Simulation summary

## Sc4InN3 (space group P63/mmc), neutral N vacancy (site 2 of 2), 48-atom cell, from the pure elements
SevenNet-0 (machine-learned potential) results
formation energy: 4.1 eV

## NbW3Mo2C3 (space group P3m1, trigonal), neutral interstitial C, supercell size: 36 atoms, reference: pure elements
SevenNet-0 (machine-learned potential) results
formation energy: 0.1 eV

## CaY2HfAs4 (space group P2/m, monoclinic), Sc at the Hf position, substitution level 1/4
vdW-DF2 results
remark: doubtful: it includes the strain energy of another functional's geometry
ΔE_sub: -0.7 eV

## YScAgCu (space group F-43m, cubic)
HSE12 results
remark: doubtful
average Fermi velocity: 5.846 10⁵ m/s

## CaTi2WO8 (space group C2/m)
DFT (r2SCAN) results
computed band gap Eg: 2.4 eV

## ordered InAs0.2Sb0.8 (space group R-3m, rhombohedral)
DFT (PBEsol) results
bulk modulus B: 59 GPa

## Sr2CaLaTe4 (space group P2/m)
PBEsol+D3(BJ) results
remark: doubtful: it includes the strain energy of another functional's geometry
formation energy: -1.6 eV atom⁻¹

## Sr4ZnIn3 (space group P4/mmm, tetragonal)
hybrid DFT (HSE06) results
remark: doubtful: it includes the strain energy of another functional's geometry
formation energy: -0.4 eV atom⁻¹

## BaAgZn2 (space group R3m), (11-20) surface, 9.0 Å film
DFT (PBEsol) results
density of states within about 0.2 eV of the Fermi energy: 0.754 states/eV per atom

## Pd5BiSe2, In substituting for Bi in a sheet, 1 in 4
DFT (PBEsol) results
remark: doubtful
ΔE_sub: -1.2 eV

## CdZnS2 (space group Pmc21), (010) surface, 20.6 Å film
BEEF-vdW results
remark: doubtful: it includes the strain energy of another functional's geometry
surface energy per unit area: 0.4 J/m^2

## ZnS (space group P3m1), As substituting for Zn (site 1 of 8), 1 in 24
r²SCAN+rVV10 results
net spin magnetic moment per cell: 1 μB
maximum spin magnetic moment on a single atom: 0.357 μB

## VMo2C2 (space group R-3m, rhombohedral)
PET-OMat-S (machine-learned potential) results
formation energy: -0.3 eV atom⁻¹

## lithium oxide (space group P42/mnm, tetragonal)
r²SCAN+D4 results
atomic volume: 9 Å^3/atom
expt.: Li2O (Fm-3m): volume 8.19 Å³/atom (diffraction)

## RbPdF6, thin film exposing the (11-20) face, thickness: approx. 8 Å, indexing: ordered cell, substitution: Br for outermost F
GAM results
remark: doubtful: the average over energy may be far from the value at the Fermi level itself, and can even change the other way
density of states within about 0.2 eV of the Fermi energy: 0.684 states/eV per atom

## ilmenite CdSnO3 (space group R-3), F substituting for O, 1 in 24
DFT (PBEsol) results
ΔE_sub: -0.5 eV